PBE+U gives Eu3Fe4Ge4 (space group #71) a length of lattice vector a of 4.499 Å, a cell parameter along the b axis of 6.683 Å and a unit-cell parameter c of 14.16 Å.
r2SCAN predicts that Ga6AsSb5 (space group R3) has a length of lattice vector a of 7.390 Å, a unit-cell parameter c of 21.12 Å, a volumetric mass density of 5.495 g/cm³ and a mean nearest-neighbour distance of 2.573 Å.
PBEsol predicts that Cs2MoBr5I (space group #107) (-0.75% biaxial strain in the (001) plane) has a length of lattice vector a of 7.617 Å, a unit-cell parameter c of 10.64 Å, a volumetric mass density of 4.779 g/cm³, a mean nearest-neighbour distance of 2.833 Å, a shortest bond length from Cs to its first coordination sphere of 3.782 Å and a maximum distance from Cs to its first-shell neighbors of 3.810 Å.
r2SCAN gives NbMoAl6 (space group #123) (-4.5% uniaxial strain along [001]) a length of lattice vector a of 3.848 Å, a unit-cell parameter c of 8.064 Å, a volumetric mass density of 4.877 g/cm³, a mean nearest-neighbour distance of 2.721 Å, a shortest bond length from Mo to its first coordination sphere of 2.721 Å and a maximum distance from Mo to its first-shell neighbors of 2.761 Å.
HSE06 predicts that Ba2ZrS2Te2 (space group #139) (-3% uniaxial strain along [001]) has a length of lattice vector a of 5.048 Å, a unit-cell parameter c of 16.95 Å, a volumetric mass density of 5.268 g/cm³, a mean nearest-neighbour distance of 2.861 Å, a shortest bond length from Te to its first coordination sphere of 2.876 Å and a maximum distance from Te to its first-shell neighbors of 2.876 Å.
r2SCAN+rVV10 predicts that HfRuI6 (space group #162) (remark: doubtful: two programs disagree under rev-vdW-DF2) has a length of lattice vector a of 7.156 Å.
PBEsol gives Mn2Fe5Pd3 (space group #10) (remark: doubtful) a length of lattice vector a of 4.485 Å, a cell parameter along the b axis of 2.583 Å, a unit-cell parameter c of 10.62 Å, a volumetric mass density of 9.663 g/cm³, a mean nearest-neighbour distance of 2.506 Å and a β angle of the conventional unit cell of 98.20 °.
HSE06 gives MgHgZn2TeSe3 (space group Cm) (-3% biaxial strain in the (001) plane) a length of lattice vector a of 8.146 Å, a cell parameter along the b axis of 8.200 Å, a unit-cell parameter c of 7.471 Å, a volumetric mass density of 5.717 g/cm³, a mean nearest-neighbour distance of 2.522 Å and a shortest bond length from Mg to its first coordination sphere of 2.553 Å.
r2SCAN gives ordered Al0.5Ga0.5Te (space group #129) a length of lattice vector a of 4.141 Å, a unit-cell parameter c of 11.72 Å, a volumetric mass density of 5.818 g/cm³, a mean nearest-neighbour distance of 2.882 Å, a shortest bond length from Al to its first coordination sphere of 2.844 Å and a maximum distance from Al to its first-shell neighbors of 2.929 Å.
When SiS2 (I-42d) at ambient pressure is measured, a = 5.42, c = 8.718 Å (X-ray diffraction). When SiS2 (Ibam) at ambient pressure is measured, the density is 2020 kg/m³ (298 K). HSE06 gives tetragonal silicon(IV) sulfide (at 3 GPa) a length of lattice vector a of 5.326 Å, a unit-cell parameter c of 8.710 Å, a volumetric mass density of 2.479 g/cm³, a mean nearest-neighbour distance of 2.122 Å, a shortest bond length from S to its first coordination sphere of 2.122 Å and a maximum distance from S to its first-shell neighbors of 2.122 Å.
HSE06 predicts that InGa6As7 (space group #160) has a length of lattice vector a of 4.052 Å, a unit-cell parameter c of 69.63 Å, a volumetric mass density of 5.321 g/cm³, a mean nearest-neighbour distance of 2.465 Å, a shortest bond length from As to its first coordination sphere of 2.445 Å and a maximum distance from As to its first-shell neighbors of 2.632 Å.
r2SCAN gives Nb2W5 (space group #166) a length of lattice vector a of 4.526 Å, a unit-cell parameter c of 19.47 Å, a volumetric mass density of 15.94 g/cm³, a mean nearest-neighbour distance of 2.744 Å, a shortest bond length from Nb to its first coordination sphere of 2.774 Å and a maximum distance from Nb to its first-shell neighbors of 2.827 Å.